With HSE06, we obtain for Al6PSb5 (P3m1) a calculated band gap of 0.76 eV.
Calculations on AuBa2N (R-3m, No. 166) with r2SCAN yield an electron effective mass m* of 0.26 mₑ.
With SevenNet-l3i5 (machine-learned potential), we obtain for ScAgSSe (R3m) a V/N of 22.9 Å³ per atom.
Calculations on rocksalt PbSe (Fm$\bar{3}$m) ((110)-plane biaxial strain: +2.4%) with HSE12 yield a V/N of 30.2 Å³ per atom. In experiments on unstrained PbSe (Fm-3m), the volume is 28.67 Å³/atom (298 K, diffraction).
Calculations on AgInSe$_{2}$ (R$\bar{3}$m) with HSEsol yield a V/N of 21.8 Å³ per atom. In experiments on AgInSe2 (I-42d), the volume is 27.27 Å³/atom (diffraction).
Calculations on CaPdGa$_{2}$Ge (I4mm) with MACE-MPA-0 (machine-learned potential) yield a bulk elastic modulus of 58 GPa.
With r2SCAN, we obtain for CsSnH (Ama2) a V/N of 34.4 Å³ per atom.
With r2SCAN, we obtain for Ta$_{2}$AlC (R3m) (in the unit cell of Ta$_{2}$InC) a DOS near E$_{F}$ (about ±0.2 eV) of 0.349 states/eV per atom and a mean Fermi velocity ⟨v$_{F}$⟩ of 5.565 10⁵ m/s.
With HSE06, we obtain for Sr$_{2}$AlSbO$_{6}$ (I4/m) a calculated direct gap E$_{g}$,dir of 4.279 eV.
Calculations on SrLa$_{2}$Se$_{4}$ (Fd$\bar{3}$m) with r2SCAN+D3(BJ) (remark: doubtful: it includes the strain energy of another functional's geometry) yield a heat of formation of -2.25 eV/atom.
Calculations on Na$_{2}$TlBiI$_{4}$Br$_{2}$ (P1) with DD-PBE0 yield a calculated direct gap E$_{g}$,dir of 3.700 eV.
With optPBE-vdW, we obtain for Mg2ZnAl6 (C2/m) a V/N of 18.9 Å³ per atom.
With r2SCAN, we obtain for Ta$_{2}$SiC (Immm) a V/N of 14.6 Å³ per atom.
Calculations on Ca$_{2}$ZnO$_{2}$ClBr (I4mm) with vdW-DF-C09 yield a hole conductivity effective mass (directional harmonic mean) of 0.700 mₑ.
Calculations on L12 TiCo3 (Pm-3m) (-1.2% biaxial strain in the (110) plane) with PBEsol yield a magnetization M of 0.11 Bohr magnetons per atom.
Calculations on CoAl$_{4}$ (R$\bar{3}$m) with HISS (remark: doubtful: the run may have ended in a false, metastable or unconverged electronic or spin state) yield a V/N of 15.0 Å³ per atom.